DFT results

Task: estimate the DFT-PBE result for intermetallic YMnGa₃ (P4/mmm).
Answer: lattice constant a 6.435 Å and lattice constant c 6.504 Å

Q: What does PBE+U give for iron nickel tungsten oxide (FeNi₄W₃O₁₆) (C2)?
A: The lattice constant a is 9.219 Å, the lattice constant b is 11.36 Å, the lattice constant c is 5.021 Å and the β of the conventional cell is 91.10 °.

Q: What does DFT (LDA) give for FeB-type HfSi?
A: The lattice constant a is 6.785 Å, the lattice constant b is 3.734 Å, the lattice constant c is 5.173 Å, the density is 10.47 g/cm³, the mean distance to the nearest neighbour is 2.553 Å and the shortest distance from Si to its first shell of neighbours is 2.438 Å.
Experiment gives HfSi (Pnma) a = 6.889, b = 3.772, c = 5.223 Å (diffraction, on the paper's own axes) and a density of 10.27 g/cm³ (FeB type).

Q: What does PBE+D3(BJ) give for WTiSSe₃ (P3m1) ((0001) plane strained biaxially by +1%)?
A: The lattice constant a is 3.347 Å, the lattice constant c is 12.40 Å, the density is 6.911 g/cm³, the mean distance to the nearest neighbour is 2.507 Å, the shortest distance from W to its first shell of neighbours is 2.439 Å and the longest distance from W to its first shell of neighbours is 2.559 Å.

Q: What does DFT-PBE give for sodium palladium nickel germanide (Na₂Pd₃Ni₃Ge₄) (P6/mmm) (uniaxial strain ε = +1% along [0001])?
A: The lattice constant a is 5.535 Å, the lattice constant c is 7.594 Å, the density is 6.856 g/cm³, the mean distance to the nearest neighbour is 2.573 Å, the shortest distance from Ge to its first shell of neighbours is 2.397 Å and the longest distance from Ge to its first shell of neighbours is 2.568 Å.

Task: estimate the DFT-PBE result for BaPbO₂S (P4/mmm) (at a pressure of 1.5 GPa).
Answer: lattice constant a 4.403 Å, lattice constant c 5.183 Å, density 6.752 g/cm³, mean distance to the nearest neighbour 2.462 Å, shortest distance from Pb to its first shell of neighbours 2.202 Å and longest distance from Pb to its first shell of neighbours 2.202 Å

Q: What does DFT-PBE give for Ti₃Pt₃Ge₂Si (I4̄m2) ((001) plane strained biaxially by +4.5%)?
A: The lattice constant a is 4.401 Å, the lattice constant c is 17.01 Å, the density is 9.099 g/cm³, the mean distance to the nearest neighbour is 2.608 Å, the shortest distance from Ti to its first shell of neighbours is 2.590 Å and the longest distance from Ti to its first shell of neighbours is 2.632 Å.

Q: What does DFT-PBEsol give for TiMoCN (Cm) (-2.4% biaxial strain in the (001) plane)?
A: The lattice constant a is 4.973 Å, the lattice constant b is 8.639 Å, the lattice constant c is 5.716 Å, the density is 6.890 g/cm³, the mean distance to the nearest neighbour is 2.000 Å and the shortest distance from C to its first shell of neighbours is 1.965 Å.

Q: What does rev-vdW-DF2 give for MgGeTe₃ (Pm) ((001) plane strained biaxially by -2.4%)?
A: The lattice constant a is 9.763 Å, the lattice constant b is 4.223 Å, the lattice constant c is 14.17 Å, the density is 5.454 g/cm³, the mean distance to the nearest neighbour is 2.825 Å and the shortest distance from Te to its first shell of neighbours is 2.787 Å.

Q: What does DFT-PBE give for Zn6CN2Te (Pmn21) (+2.4% biaxial strain in the (100) plane)?
A: The lattice constant a is 9.792 Å, the lattice constant b is 6.256 Å, the lattice constant c is 6.624 Å, the density is 4.582 g/cm³, the mean distance to the nearest neighbour is 1.984 Å and the shortest distance from Zn to its first shell of neighbours is 1.914 Å.

Task: estimate the DFT-PBE result for indium gallium zinc oxide (InGaZnO₄) (R3m).
Answer: lattice constant a 3.356 Å, lattice constant c 26.11 Å, density 6.140 g/cm³ and mean distance to the nearest neighbour 2.009 Å
As measured, InGaZnO4 (R-3m) has a density of 6.1 g/cm³ (single crystal, epitaxial film, X-ray reflectivity).

Q: What does DFT-PBEsol give for ScBN₂ (Cm) ((100) plane strained biaxially by +0.8%)?
A: The lattice constant a is 24.00 Å, the lattice constant b is 2.829 Å, the lattice constant c is 4.506 Å, the density is 3.643 g/cm³, the mean distance to the nearest neighbour is 1.708 Å and the shortest distance from N to its first shell of neighbours is 1.415 Å.

Q: What does DFT (LDA) give for NiSi2 (Fm-3m)?
A: The lattice constant a is 5.362 Å, the density is 4.948 g/cm³, the mean distance to the nearest neighbour is 2.322 Å, the shortest distance from Ni to its first shell of neighbours is 2.322 Å and the longest distance from Ni to its first shell of neighbours is 2.322 Å.
As measured, it has a = 5.41 Å (C1 (CaF2 type)) and a density of 4.83 g/cm³.

Task: estimate the DFT-PBEsol result for In₆AlN₃Sb₄ (Cm) (at a pressure of 0.5 GPa).
Answer: lattice constant a 6.942 Å, lattice constant b 4.003 Å, lattice constant c 24.62 Å, density 6.070 g/cm³, mean distance to the nearest neighbour 2.393 Å and mean distance from the N site to its 4 nearest neighbours 2.306 Å

Task: estimate the PBE+U result for LuGdRu2C4 (Pmma).
Answer: lattice constant a 7.534 Å, lattice constant b 4.760 Å and lattice constant c 6.086 Å

Task: estimate the DFT-PBEsol result for lead zirconium titanium oxide (Pb₂ZrTiO₆) (Pmm2) ((010) plane strained biaxially by +0.5%).
Answer: lattice constant a 4.032 Å, lattice constant b 7.913 Å, lattice constant c 4.285 Å, density 7.888 g/cm³, mean distance to the nearest neighbour 2.036 Å and shortest distance from Zr to its first shell of neighbours 1.969 Å

Q: What does PBE+U give for lead chromium niobium oxide (PbCr₂Nb₂O₉) (Cmc2₁)?
A: The lattice constant a is 24.26 Å, the lattice constant b is 5.627 Å and the lattice constant c is 5.568 Å.

Q: What does DFT-PBEsol give for Ba2LaTaO6 (R-3)?
A: The lattice constant a is 6.120 Å, the lattice constant c is 14.66 Å, the density is 7.232 g/cm³ and the mean distance to the nearest neighbour is 2.172 Å.

Task: estimate the PBE+U result for cesium cobalt zinc oxide (Cs₂Co₄Zn₂O₇) (P4₂/mnm).
Answer: lattice constant a 11.11 Å and lattice constant c 3.521 Å

Q: What does DFT-PBEsol give for sodium chromium oxide (NaCrO₂) (C2/m) ((001) plane strained biaxially by -1.5%)?
A: The lattice constant a is 4.970 Å, the lattice constant b is 2.936 Å, the lattice constant c is 5.635 Å, the density is 4.537 g/cm³, the mean distance to the nearest neighbour is 2.072 Å and the shortest distance from Cr to its first shell of neighbours is 1.991 Å.

Q: What does DFT-PBE give for ordered Sn₀.₅Ge₀.₅O₂ (Pmn2₁) ((010) plane strained biaxially by -1%)?
A: The lattice constant a is 3.063 Å, the lattice constant b is 9.452 Å, the lattice constant c is 4.588 Å, the density is 6.384 g/cm³, the mean distance to the nearest neighbour is 1.960 Å and the shortest distance from Ge to its first shell of neighbours is 1.913 Å.

Q: What does DFT-r2SCAN give for hafnium niobium aluminum carbide (Hf₃Nb₃Al₂C₄) (P3m1) (at a pressure of 6 GPa)?
A: The lattice constant a is 3.185 Å, the lattice constant c is 18.93 Å, the density is 9.150 g/cm³, the mean distance to the nearest neighbour is 2.312 Å, the shortest distance from Al to its first shell of neighbours is 2.823 Å and the longest distance from Al to its first shell of neighbours is 3.185 Å.

Task: estimate the DFT-PBE result for Mn6AlGaC2 (Fm-3m) (spins ferromagnetic).
Answer: lattice constant a 7.623 Å, density 6.753 g/cm³ and mean distance to the nearest neighbour 2.064 Å

Task: estimate the DFT-r2SCAN result for potassium lanthanum titanium oxide (KLaTiO₄) (P4/nmm) ((001) plane strained biaxially by -1.6%).
Answer: lattice constant a 3.777 Å, lattice constant c 13.76 Å, density 4.904 g/cm³, mean distance to the nearest neighbour 2.116 Å, shortest distance from La to its first shell of neighbours 2.367 Å and longest distance from La to its first shell of neighbours 2.719 Å
Experimentally, unstrained KLaTiO4 (P4/nmm) has a = 3.841, c = 13.47 Å (298 K, diffraction).

Q: What does DFT-PBEsol give for lutetium gallium aluminum sulfide (LuGa₂AlS₆) (R3) ((0001) plane strained biaxially by +3%)?
A: The lattice constant a is 6.444 Å, the lattice constant c is 16.51 Å, the density is 4.478 g/cm³, the mean distance to the nearest neighbour is 2.423 Å, the shortest distance from Lu to its first shell of neighbours is 2.647 Å and the longest distance from Lu to its first shell of neighbours is 2.684 Å.

Task: estimate the DFT-PBE result for Zr₄CN₃ (Cmmm) ((001) plane strained biaxially by +0.75%).
Answer: lattice constant a 6.594 Å, lattice constant b 9.318 Å, lattice constant c 3.256 Å, density 6.954 g/cm³, mean distance to the nearest neighbour 2.312 Å and shortest distance from N to its first shell of neighbours 2.317 Å

Task: estimate the DFT-PBEsol result for calcium magnesium hydride (CaMg₃H₈) (Immm) (at a pressure of 4.5 GPa).
Answer: lattice constant a 6.264 Å, lattice constant b 6.140 Å, lattice constant c 6.428 Å, density 1.626 g/cm³, mean distance to the nearest neighbour 1.901 Å and shortest distance from H to its first shell of neighbours 1.842 Å

Task: estimate the DFT-PBEsol result for Ga₂Al₂PAs₃ (Cm) (uniaxial strain ε = -2% along [100]).
Answer: lattice constant a 12.90 Å, lattice constant b 3.983 Å, lattice constant c 6.908 Å, density 4.262 g/cm³, mean distance to the nearest neighbour 2.396 Å and shortest distance from P to its first shell of neighbours 2.347 Å

Q: What does rev-vdW-DF2 give for beta-Pb3P2O8 (R-3m)?
A: The lattice constant a is 5.493 Å, the lattice constant c is 20.26 Å, the density is 7.637 g/cm³, the mean distance to the nearest neighbour is 1.762 Å, the shortest distance from Pb to its first shell of neighbours is 2.375 Å and the longest distance from Pb to its first shell of neighbours is 2.603 Å.
Experiment gives Pb3P2O8 (low-temperature monoclinic, C2/c) a density of 7.38 g/cm³ (single crystal, directly measured density).

Task: estimate the DFT-PBEsol result for titanium vanadium oxide (TiVO₄) (Cmmm) (uniaxial strain ε = -0.5% along [001]).
Answer: lattice constant a 6.451 Å, lattice constant b 6.511 Å, lattice constant c 2.860 Å, density 4.500 g/cm³, mean distance to the nearest neighbour 1.916 Å and shortest distance from V to its first shell of neighbours 1.906 Å

Q: What does DFT-PBEsol give for In₆GaTe₆Se (R3m)?
A: The lattice constant a is 4.290 Å, the lattice constant c is 73.60 Å, the density is 6.809 g/cm³, the mean distance to the nearest neighbour is 3.014 Å, the shortest distance from Se to its first shell of neighbours is 2.880 Å and the longest distance from Se to its first shell of neighbours is 2.881 Å.

Q: What does DFT-PBE give for GaInAsSb (Pmm2) (uniaxial strain ε = +1% along [010])?
A: The lattice constant a is 4.360 Å, the lattice constant b is 4.443 Å, the lattice constant c is 6.198 Å, the density is 5.273 g/cm³, the mean distance to the nearest neighbour is 2.631 Å and the shortest distance from Ga to its first shell of neighbours is 2.569 Å.